DFT results

According to PBE, SrMgSe<sub>2</sub> [R-3m, No. 166] (+0.75% (0001) biaxial strain) has a strain energy of 0.828 meV per atom and a mean biaxial stress (tension positive) of 0.689 GPa. At the MACE-MPA-0 (machine-learned potential) level, Hf<sub>2</sub>TiCrN<sub>4</sub> [P2/m, No. 10] ((100)-plane biaxial strain: +3%, cell clamped out of plane) shows a strain energy of 27.48 meV per atom and a mean biaxial stress (tension positive) of 13.30 GPa. According to PBE+D3(BJ), AuBr [P42/ncm] (+2.4% biaxial strain in the (001) plane) has an orientationally averaged effective hole mass (harmonic average) of 0.661 m0, a strain energy of 2.157 meV per atom and a mean biaxial stress (tension positive) of 0.505 GPa. According to PET-OMat-S (machine-learned potential), Co<sub>2</sub>Ni<sub>3</sub>Si<sub>10</sub> [C2/m, No. 12] (+1% (001) biaxial strain) has a strain energy of 1.336 meV per atom and a mean biaxial stress (tension positive) of 1.719 GPa. At the rev-vdW-DF2 level, Pb4SnSe4Te [R3m] shows a ΔE<sub>f</sub> of -0.52 eV/atom. According to PBE, ordered Mg<sub>0.5</sub>Zn<sub>0.5</sub>O [Cm, No. 8] (uniaxially strained by -1% along [100]) has a strain energy of 0.459 meV per atom and a uniaxial stress (tension positive) of -1.149 GPa. According to LDA, NaMoO<sub>3</sub> [Pm-3m, No. 221] (remark: doubtful) has a near-Fermi-level density of states (DOS, window half-width ≈ 0.2 eV) of 0.200 states/eV per atom. At the AM05 level, Rb<sub>2</sub>GeS<sub>3</sub> [C2/m, No. 12] ((001)-plane biaxial strain: +4.5%, cell clamped out of plane) shows a strain energy of 12.16 meV per atom and a mean biaxial stress (tension positive) of 1.152 GPa. According to PBE, InCuH<sub>2</sub>O<sub>2</sub> [P-4m2, No. 115] (under 4 GPa pressure) has an a of 4.772 Å, a lattice parameter c of 2.813 Å, a theoretical density of 5.505 g/cc, a nearest-neighbor distance averaged over all atoms of 1.454 Å, a smallest first-neighbour distance of indium of 2.393 Å and a longest In–neighbour distance in the first coordination sphere of 2.902 Å. According to MACE-MPA-0+D3(BJ) (machine-learned potential), ZrSiS [P4/nmm, No. 129] has a cell volume per atom of 16.3 Å3/atom. Measurements on it find a volume of 16.86 Å³/atom (diffraction). According to HSE06@PBE, Li<sub>2</sub>SbOF<sub>5</sub> [P3<sub>1</sub>, No. 144] (+1.6% (0001) biaxial strain) has a calculated direct band gap of 4.513 eV. At the PBE level, CuGaAsBr [I2<sub>1</sub>2<sub>1</sub>2<sub>1</sub>, No. 24] (constrained to the CuGaAsCl lattice) shows a calculated band gap of 0.35 eV. According to HSE06, Zr2SnSiO8 [Pmmm] (on the lattice of Ge2SnSiO8) has a calculated direct band gap of 3.658 eV. According to GFN1-xTB (tight binding), MoSSe [P-6m2, No. 187] (remark: doubtful: it relaxed to a cell whose proportions differ from the given one's by over 8%) has an energy relative to the P3m1 ordering of -7.654 meV per atom. According to HSE06@PBE, ordered MoSe<sub>1.25</sub>S<sub>0.75</sub> [Cm, No. 8] (uniaxially strained by -0.5% along [010]) has a calculated band gap of 1.33 eV. At the PBEsol level, ordered PtNiGe<sub>0.5</sub>Si<sub>1.5</sub> [Pm, No. 6] shows a cell volume per atom of 13.6 Å3/atom. According to PBEsol, ordered Ga<sub>0.5</sub>Al<sub>0.5</sub>P [P-4m2, No. 115] has a cell volume per atom of 20.3 Å3/atom. According to PBE, ordered HfVSi<sub>1.5</sub>Ge<sub>0.5</sub> [Pm, No. 6] has a cell volume per atom of 15.7 Å3/atom. At the PET-MAD-S 1.6 (machine-learned potential) level, TaVCSn [Pmm2, No. 25] shows a lowest optical-branch frequency at the BZ center (negative for an imaginary mode) of -87.57 1/cm. According to r2SCAN, IrMn<sub>3</sub>F<sub>12</sub> [Im-3m, No. 229] has a net magnetic moment μ of 0.75 μB/atom. According to PBE+U, NaB<sub>2</sub>VO<sub>6</sub> [Pmn2<sub>1</sub>, No. 31] has an a of 7.359 Å, a lattice parameter b of 4.590 Å and a lattice parameter c of 8.077 Å. At the r2SCAN level, a sheet of ordered Hf<sub>0.5</sub>Zr<sub>0.5</sub>Si<sub>0.5</sub>Ge<sub>0.5</sub>Te<sub>4</sub> (-1% uniaxial strain along the shortest lattice vector) (remark: doubtful) shows a CBM depth below vacuum of 3.96 eV. At the PBEsol level, MgCdHF<sub>3</sub> [Cmcm, No. 63] shows an a of 6.926 Å, a lattice parameter b of 6.482 Å, a lattice parameter c of 6.659 Å, a theoretical density of 4.326 g/cc, a nearest-neighbor distance averaged over all atoms of 1.903 Å and a smallest first-neighbour distance of hydrogen of 1.780 Å. According to PBEsol, Ta2SiGe [Pmm2] (+1% uniaxial strain along [010]) has a cell volume per atom of 16.1 Å3/atom. At the PBE level, Sn [Imma, No. 74] (-1.5% (001) biaxial strain) shows a cell volume per atom of 28.3 Å3/atom. Experimentally, unstrained Sn (I41/amd) has a volume of 27.06 Å³/atom (298 K, diffraction). According to r2SCAN, fresnoite-type Ba<sub>2</sub>VSi<sub>2</sub>O<sub>8</sub> has a max. atomic spin moment m<sub>s</sub> of 1.020 μB. According to SevenNet-0 (machine-learned potential), ZrTaSi<sub>4</sub> [Pmma, No. 51] has a Hill-averaged shear modulus G<sub>H</sub> of 51.96 GPa and a Hill Young's modulus E<sub>H</sub> of 140.2 GPa. According to revPBE, Ti6AlSiC4 [P-6m2] has a near-Fermi-level density of states (DOS, window half-width ≈ 0.4 eV) of 0.314 states/eV per atom. At the r2SCAN level, ordered ZnSn<sub>0.5</sub>Si<sub>0.25</sub>Ge<sub>0.25</sub>N<sub>2</sub> [P1, No. 1] (-3% (001) biaxial strain) shows an orientationally averaged effective hole mass (harmonic average) of 0.515 m0. According to PBEsol, tetragonal perovskite BaTiO<sub>3</sub> (uniaxially strained by -0.5% along [001]) has a strain energy of 0.141 meV per atom and a uniaxial stress (tension positive) of -0.515 GPa. At the PBE level, ordered ZnS<sub>0.5</sub>Se<sub>0.5</sub> [P3m1, No. 156] shows a ΔE<sub>f</sub> of -0.75 eV/atom. At the LDA level, rhombohedral perovskite KNbO<sub>3</sub> (starting from the monoclinic Cc structure) (remark: doubtful: it includes the strain energy of another functional's geometry) shows a ΔE<sub>f</sub> of -2.94 eV/atom. In experiments on KNbO3 (orthorhombic perovskite, Amm2), the formation enthalpy is -1336 kJ/mol (powder, 298 K, oxide melt solution calorimetry with thermochemical cycle).